Computed values

TiZnB2O6 in C2/c was studied in r²SCAN (remark: the crystal is unstable), where its energy given off on taking up solid Si equals 3.39 eV per Si atom.
Within r2SCAN+U, Ni4LiO4F in P4/nmm is found to have a volume of 9.0 Å³/atom.
IrTeCl in P-3m1 was studied in r2SCAN+D4, where its volume equals 23.9 Å³/atom.
NaGaH4 in Cmcm was studied in r²SCAN, where its density equals 2.06 g/cm³, its energy above competing phases equals -32 meV/atom and its cohesive energy equals 2.37 eV/atom.
Within GGA-PBE, Li5MnO3 in C2/m is found to have a density of 2.71 g/cm³, an energy above competing phases of 158 meV/atom, a cohesive energy of 3.92 eV/atom and a states at Fermi level of 0.24 per eV per atom.
Within GGA-PBE, Ti6GaSn in P-3m1 is found to have a shear modulus of 23 GPa and a Young's modulus of 65 GPa.
As measured, KInSe2 (C2/c) has a band gap of 2.71 eV (film, UV/visible spectroscopy). Within HSEsol, KInSe2 in I-42d is found to have a calculated least direct gap of 2.26 eV, a density of 4.06 g/cm³ and an energy above competing phases of 36 meV/atom.
Within r²SCAN, LuSr2Si6 in I4_1/amd is found to have a magnetic moment of 0.00 μB/atom.